Computed values

Formula & Space group & Case & expt. & Method & Result \\
\hline
LaZn & Pm-3m & at a pressure of 4 GPa & LaZn (Pm-3m) at ambient pressure: volume = 26.37 Å³/atom (diffraction) & PET-OMAD-S (machine-learned potential) & mean atomic volume 23.2 Å³ per atom \\
MgMoN2 & P6_3/mmc & biaxial ε∥ = +1%, (0001) plane & - & DFT (PBEsol) & lowest zone-center optical phonon frequency (negative if imaginary) 119.8 1/cm; isotropic average of the lattice thermal conductivity tensor at 300 K 47.19 W/m·K; lattice thermal conductivity perpendicular to the c axis at 300 K 58.02 W/m·K; lattice thermal conductivity κL along c at 300 K 25.53 W/m·K; isotropic average of the lattice thermal conductivity tensor at 300 K in the absence of isotopic disorder 56.73 W/m·K \\
AlBPSb & P3m1 & +2.4% uniaxial strain parallel to [0001] & - & PBEsol+SOC & mean atomic volume 19.7 Å³ per atom \\
gahnite (ZnAl2O4) & - & - & - & DFT (PBEsol) & calculated electronic band gap 3.97 eV \\
YScB4 & Pmmm & - & - & PET-OMAD-S (machine-learned potential) & K0 165 GPa \\
Rb3VO8 & I-42m & - & - & DFT (PBEsol) & directionally averaged long-wavelength refractive index 1.731 \\
CoAl & P213 & - & - & DFT (PBEsol) & average DOS within approximately ±0.2 eV of the Fermi level 0.780 states/eV per atom \\
AlB2-type ScB2 & P6/mmm & - & volume = 10.08 Å³/atom (diffraction) & PET-OMAD-S (machine-learned potential) & mean atomic volume 9.8 Å³ per atom \\